Computed values

At the vdW-DF level, ScAu2 in I4/mmm shows a density of states within about 0.2 eV of the Fermi level of 0.381 states/eV per atom and a mean Fermi velocity of 5.601 10⁵ m/s. According to r²SCAN, Cr₆RuIrN₂ in P4/mmm, tetragonal has a density of states within about 0.2 eV of the Fermi level of 1.216 states/eV per atom. At the GGA-PBE level, CdHgBe2S4 in P3m1 shows a volume of 19.9 Å³/atom. According to PBE+D4, a sheet of LiBr (+1.6% biaxial strain in its plane) has a calculated band gap of 5.30 eV. At the rVV10 level, HfGeTi₂O₈ in Pmm2, orthorhombic shows a volume of 11.4 Å³/atom. At the r²SCAN level, a two-dimensional crystal of platinum(IV) selenide shows a lowest optical phonon at the zone centre (negative if imaginary) of 176.0 cm⁻¹. At the optB88-vdW level, RbLaF₄ in R3̄m, rhombohedral (remark: doubtful) shows a hole mass (harmonic mean over directions) of 4.629 m_e. At the r²SCAN level, ordered Zr₀.₂₅Ti₀.₇₅S₂ in C222, orthorhombic shows a density of 3.221 g/cm³, a mean distance to the nearest neighbour of 2.414 Å, a lattice constant a of 6.920 Å, a lattice constant b of 10.57 Å, a lattice constant c of 6.927 Å and a mean distance from the S site to its 3 nearest neighbours of 2.448 Å. According to PET-OMat-S (machine-learned potential), ordered Hf₀.₄Ti₀.₆N in R3̄m, rhombohedral has a volume of 10.5 Å³/atom. At the PET-OMat-S (machine-learned potential) level, PdPtTe₂ in P3̄m1, trigonal shows an elastic constant C44 of 13.97 GPa, a Poisson's ratio (Hill average) of 0.410, a longitudinal speed of sound in a polycrystal of 3.418 km/s, a transverse speed of sound in a polycrystal of 1.335 km/s and an elastic Debye temperature of 160.3 K. At the GGA-PBEsol level, GeSnC in P3m1, trigonal shows a density of states at the Fermi level of 0.321 states/eV per atom. At the r²SCAN level, Sr₂ZrTiO₆ in P4/mmm, tetragonal shows a volume of 13.2 Å³/atom. At the GGA-PBEsol level, K₂HgO₂ in I4/mmm, tetragonal (-1% (110) biaxial strain) shows a mean in-plane stress, positive in tension of -0.965 GPa. At the GGA-PBEsol level, InGaNAs in Pm, monoclinic (under uniaxial strain of +1% in the [010] direction) shows a density of states within about 0.2 eV of the Fermi level of 0.099 states/eV per atom, an energy relative to the unstrained cell of 0.528 meV/atom and a uniaxial stress, positive in tension of 1.024 GPa. At the GGA-PBE level, FeRuCo₃Ni₃ in P4̄m2, tetragonal (under uniaxial strain of -1% in the [100] direction) shows a density of states within about 0.2 eV of the Fermi level of 1.195 states/eV per atom, a spin polarisation near the Fermi level of -17.90 %, a largest spin moment on one atom of 2.739 μB, an energy relative to the unstrained cell of 0.656 meV/atom and a uniaxial stress, positive in tension of -1.435 GPa. At the r²SCAN level, W₃GeSi₅ in Fmm2, orthorhombic (under uniaxial strain of -2% in the [001] direction) shows a lattice constant a of 4.590 Å, a lattice constant b of 13.76 Å, a lattice constant c of 7.705 Å, a density of 10.43 g/cm³, a mean distance to the nearest neighbour of 2.553 Å and a shortest distance from Si to its first shell of neighbours of 2.535 Å. According to PBE+D3(BJ)+U, RbMg₂AsS in I4̄m2, tetragonal has a mean electron mass of 0.17 m_e. According to GGA-PBE, LuAl3O6 in R3 (-1.6% uniaxial strain along [1-100]) (remark: doubtful) has a hole mass (harmonic mean over directions) of 2.379 m_e. According to WC, Li₄Ti₂PbSiO₁₀ in P4̄m2, tetragonal has a mean electron mass of 1.98 m_e. At the SevenNet-l3i5 (machine-learned potential) level, Ti₃YN in Pm3̄m, cubic (remark: without LO-TO splitting) shows a top optical phonon of 170 cm-1. According to SevenNet-0+D3(BJ) (machine-learned potential), ferruccite (sodium fluoborate) in Cmcm, orthorhombic (+0.5% (100) biaxial strain) has an energy relative to the unstrained cell of 0.128 meV/atom and a mean in-plane stress, positive in tension of 0.344 GPa. According to GGA-PBE, rock-salt niobium(IV) carbide in Fm3̄m, cubic has an energy of formation of -0.59 eV/atom. Measurements on it find a formation enthalpy of -141 kJ/mol. At the r²SCAN level, Au₄GeSiSb₄ in Amm2, orthorhombic shows a density of states within about 0.2 eV of the Fermi level of 0.345 states/eV per atom. At the GGA-PBEsol level, TaMo5N6 in C2/m (at 6 GPa) shows a lattice constant a of 12.32 Å, a lattice constant b of 2.828 Å, a lattice constant c of 7.484 Å, a density of 10.53 g/cm³, a mean distance to the nearest neighbour of 2.146 Å and a shortest distance from Ta to its first shell of neighbours of 2.156 Å. At the PET-MAD-S 1.6 (machine-learned potential) level, TaWAl₆ in P4/mmm, tetragonal shows a bulk modulus of 137 GPa. At the PET-OMat-S (machine-learned potential) level, indium(III) arsenide in Pmmn, orthorhombic shows a shear modulus (Hill average) of 36.86 GPa, a Young's modulus (Hill average) of 91.56 GPa, an energy relative to the zinc blende structure of 250.6 meV/atom, a Poisson's ratio (Hill average) of 0.242, a longitudinal speed of sound in a polycrystal of 4.013 km/s and a transverse speed of sound in a polycrystal of 2.341 km/s. As measured, InAs (F-43m) has a shear modulus of 29.5 GPa (isotropic average of measured elastic constants), a Young's modulus of 76 GPa (polycrystal), a Poisson's ratio of 0.28 (polycrystal), a longitudinal speed of sound of 4.2 km/s and a transverse speed of sound of 2.35 km/s. According to LDA, V3PtZn8 in P4/mmm (remark: not the ground state; doubtful: it includes the strain energy of another functional's geometry) has an energy of formation of -0.08 eV/atom. According to HSE06@PBE, ordered Mg₀.₅Zn₀.₅O in P4/mmm, tetragonal (under uniaxial strain of -1.6% in the [110] direction) has a calculated band gap of 3.29 eV. In experiments on Mg0.5Zn0.5O (alloy), the band gap is 4.5 eV (film). According to HSE06@PBE, a two-dimensional crystal of In₂PBr (both in-plane lattice constants changed by +1.2%) has a calculated smallest direct gap of 1.362 eV. According to GGA-PBEsol, TiNi₂Al₃ in P3̄m1, trigonal has a calculated band gap of 0.00 eV. According to GGA-PBE, ordered NiSi₀.₁₂₅Ge₀.₈₇₅ in Pm, monoclinic (remark: doubtful: the average over energy may be far from the value at the Fermi level itself, and can even change the other way) has a density of states within about 0.4 eV of the Fermi level of 0.296 states/eV per atom. According to rev-vdW-DF2, TiRuP in P6̄2m, hexagonal has a volume of 13.8 Å³/atom.